When a Ga-for-In substitution (Ga_In) in Sc3InN4 (Pmmm) (substitution level 1/4) is calculated with HSE06, the calculated widest band gap in the vicinity of the Fermi level is 1.749 eV and the calculated energy gap between occupied and unoccupied states is 1.749 eV. When the (001) facet of LiH (Fm-3m) (slab thickness = 4.0 Å) is calculated with PBE, the γ_surf is 0.32 J m⁻². We ran PBEsol on a slab model of the (110) surface of MnCoAl2 (about 8 Å thick, with tin in place of the outermost aluminum) and found that its net magnetic moment μ is 0.56 μB/atom. We ran LDA on Zr4Co2FeNiIn2 (Amm2) and found that its D(E) averaged from about 0.4 eV below to about 0.4 eV above E_F is 0.896 states/eV per atom. When Sr2TiSnO6 (I4/m) is calculated with PBE, the calculated lowest direct band-gap energy E_dir is 3.061 eV. When a neutral Ge vacancy in diamond-cubic Ge (Fd-3m) (32-atom cell, from the pure elements) is calculated with PBE (remark: doubtful), the energy of formation is 2.59 eV. In the lab, Ge (Fd-3m) shows a vacancy formation energy of 192.9 kJ/mol. When a Cu-for-Ni substitution (Cu_Ni) in PdNiGeSi (P21) (substitution level 1/8) is calculated with r2SCAN, the D(E) averaged from about 0.4 eV below to about 0.4 eV above E_F is 0.335 states/eV per atom. When L21 Co2CrSi is calculated with AM05, the D(E) averaged from about 0.4 eV below to about 0.4 eV above E_F is 0.758 states/eV per atom and the maximum site-projected spin moment is 2.010 μB. We ran LDA on the (100) facet of PdAu (P4/nmm) (slab thickness = 7.2 Å) (remark: doubtful: it includes the strain energy of another functional's geometry) and found that its γ_surf is 1.95 J m⁻². We ran AM05 on a Hg-for-Al substitution (Hg_Al) in MgAlB4 (Immm) (substitution level 1/4) and found that its D(E) averaged from about 0.4 eV below to about 0.4 eV above E_F is 0.177 states/eV per atom. We ran PBEsol on the (100) facet of WMoSi4 (C2/m) (slab thickness = 3.9 Å) and found that its ⟨d_NN⟩ is 2.490 angstrom, its distance between the top and bottom atomic planes of the slab is 2.450 angstrom and its separation of the closest pair of atoms is 2.450 angstrom. When the (11-20) surface of Ga2NAs (R3m) (3.6 Å film) is calculated with r2SCAN, the ionization potential is 5.70 eV. We ran RPBE+D3 on the (010) facet of Na3AlGeSe (Ima2) (slab thickness = 20.6 Å) (remark: doubtful: it includes the strain energy of another functional's geometry) and found that its γ_surf is 0.40 J m⁻². We ran r2SCAN on the (10-10) facet of HgZnS2 (P63mc) (slab thickness = 10.2 Å) and found that its E_vac − E_CBM is 4.66 eV. When the (010) surface of FeB-type TiSi (Pnma) (7.3 Å film) is calculated with PBE, the ⟨d_NN⟩ is 2.455 angstrom, the distance between the top and bottom atomic planes of the slab is 5.679 angstrom and the separation of the closest pair of atoms is 2.367 angstrom. We ran PBEsol on the (110) surface of TaNbC2 (P4/mmm) (6.7 Å film) and found that its ⟨d_NN⟩ is 2.149 angstrom, its distance between the top and bottom atomic planes of the slab is 4.617 angstrom and its separation of the closest pair of atoms is 2.069 angstrom. We ran r2SCAN on the (100) surface of TaWMo (Fmm2) (4.8 Å film) and found that its calculated E_gap is 0.00 eV. When the (100) surface of α-cristobalite SiO2 (P41212) (10.2 Å film) is calculated with PBE0@PBE, the calculated E_gap is 4.92 eV. Measurements on bulk SiO2 (phase not stated) find a band gap of 9.0 eV (indirect). We ran WC on substitutional Sb (Sb_P) in a sheet of P (substitution level 1/32) (remark: doubtful) and found that its ionization potential is 5.96 eV. We ran r²SCAN0 on NaLiSrGeS4 (I-4) (remark: doubtful: it includes the strain energy of another functional's geometry) and found that its mixing energy relative to Li2SrGeS4 and Na2SrGeS4 in the I-42m structure is -4.846 meV per atom. We ran optB88-vdW on the (110) facet of MoGeSi (I4mm) (slab thickness = 6.9 Å) and found that its E_vac − E_F is 4.47 eV. When the (111) facet of fluorite-type CoSi2 (Fm-3m) (slab thickness = 9.3 Å) is calculated with LDA, the E_vac − E_F is 5.35 eV. Experimentally, CoSi2 (Fm-3m) has a work function of 4.77 eV (photoemission in ultrahigh vacuum). We ran PBE on the neutral As vacancy (V_As) in K2As2SnS6 (P-3) (33-atom supercell) and found that its average outward relaxation of the first-neighbor shell around the defect is -0.716 angstrom and its largest displacement of a host atom is 1.892 angstrom. We ran SevenNet-0 (machine-learned potential) on the (010) surface of FeGeSi (Ima2) (8.5 Å film) and found that its γ_surf is 1.02 J m⁻². We ran PBE on Cs2PbSnI5Cl (Pmmm) and found that its atomic volume is 49.3 Å³/atom. When bcc Sb is calculated with PET-OMAD-S (machine-learned potential), the K_0 is 68 GPa. Experimentally, Sb (R-3m) has a bulk modulus of 38.3 GPa (298 K). We ran PBEsol on the (11-20) facet of MgZn2O3 (P3m1) (slab thickness = 6.5 Å) and found that its ionization potential is 5.75 eV. We ran PW91 on the (100) facet of GeSiO4 (Cmmm) (slab thickness = 9.2 Å) (remark: doubtful: it includes the strain energy of another functional's geometry) and found that its γ_surf is 1.12 J m⁻². We ran PBEsol on the (110) surface of B2 NiMn (Pm-3m) (6.1 Å film) and found that its ⟨d_NN⟩ is 2.432 angstrom, its distance between the top and bottom atomic planes of the slab is 4.139 angstrom and its separation of the closest pair of atoms is 2.375 angstrom. When BaPbSr2Sn4O12 (I4/mmm) is calculated with r2SCAN, the ΔH_f is -2.26 eV per atom. When a slab model of the (001) surface of TiSi2 (film thickness ~11 Å) is calculated with LDA, the D(E) averaged from about 0.2 eV below to about 0.2 eV above E_F is 0.566 states/eV per atom. We ran PBE+D3(BJ) on an isolated sheet of black As (number of layers: 3) and found that its D(E) averaged from about 0.2 eV below to about 0.2 eV above E_F is 0.074 states/eV per atom.